| Crystal | Space group | Theory | Remark | Highest Γ-point phonon frequency [1/cm] | lab value |
|---|---|---|---|---|---|
| RbKS | Pnma | r2SCAN+rVV10 | without LO-TO splitting | 205 | - |
| FeScIn2O6 | R3 | r2SCAN+U | without LO-TO splitting | 640 | - |
| Ta3Ge | P4_2/n | r2SCAN | without LO-TO splitting | 284 | - |
| MgMnB2O5 | P-1 | r2SCAN+U | without LO-TO splitting | 1467 | - |
| LiV2O5 | Pmn2_1 | r2SCAN+U | without LO-TO splitting | 1027 | LiV2O5 (orthorhombic layered, Pnma): highest zone-centre phonon 989 cm⁻¹ (single crystal, polarized micro-Raman) |
| Nb2Pt3S8 | Pbam | r2SCAN | without LO-TO splitting | 407 | - |
| caesium telluride | Pnma | r2SCAN+rVV10 | without LO-TO splitting | 91 | - |
| IrPTe | Pbca | r2SCAN | without LO-TO splitting | 412 | - |
| BaAcAgS3 | Cmcm | r2SCAN+rVV10 | has imaginary modes; without LO-TO splitting | 271 | - |
| La2NiGaO6 | P21/c | r2SCAN+U | without LO-TO splitting | 674 | - |
| SrAg2P4O12 | P4/nbm | r2SCAN | without LO-TO splitting | 1254 | - |
| ZrNiAl | P-62m | r2SCAN | has imaginary modes; without LO-TO splitting | 332 | - |
| ScInMo2O8 | P-3m1 | r2SCAN+U | without LO-TO splitting | 980 | - |
| bismuth scandate | C2/m | r2SCAN | has imaginary modes; without LO-TO splitting | 562 | - |
| Ba3Bi2RuO9 | P-1 | r2SCAN | without LO-TO splitting | 658 | - |
| Hf3Al3C5 | P6_3/mmc | r2SCAN | has imaginary modes; without LO-TO splitting | 821 | - |
| MnBPO | Pmc2_1 | r2SCAN+U | without LO-TO splitting | 945 | - |
| americium oxybromide | P4/nmm | r2SCAN+rVV10 | without LO-TO splitting | 430 | - |
| Sr2CoO3Cl | P2_1/m | r2SCAN+U | without LO-TO splitting | 620 | - |
| ammonium tetrafluoroaluminate | P4_2/mbc | r2SCAN+rVV10 | without LO-TO splitting | 3362 | - |
| Mg3MoN4 | C2/m | r2SCAN | without LO-TO splitting | 887 | - |
| tetragonal spinel cadmium manganite | - | r2SCAN+U | without LO-TO splitting | 663 | - |
| Ca2Nb3O8 | C2/m | PBEsol+U | without LO-TO splitting | 700 | - |
| MgNbF6 | C2/m | r2SCAN | without LO-TO splitting | 657 | - |
| triclinic neodymium orthoborate | - | r2SCAN | without LO-TO splitting | 1335 | - |
| Ag3PO4 | I-42m | r2SCAN | has imaginary modes; without LO-TO splitting | 973 | - |
| InTeS | P21/c | r2SCAN+rVV10 | has imaginary modes; without LO-TO splitting | 322 | - |
| BaYZn3GaO7 | P6_3mc | r2SCAN | has imaginary modes; without LO-TO splitting | 685 | - |
| Nd2Ti2O5S2 | I4/mmm | r2SCAN | without LO-TO splitting | 888 | - |
| MgGaSb | Pnma | r2SCAN | without LO-TO splitting | 216 | - |
| Pt3P2S8 | P-3m1 | r2SCAN+rVV10 | without LO-TO splitting | 732 | - |
| CaV4O8 | Cm | r2SCAN+U | without LO-TO splitting | 710 | - |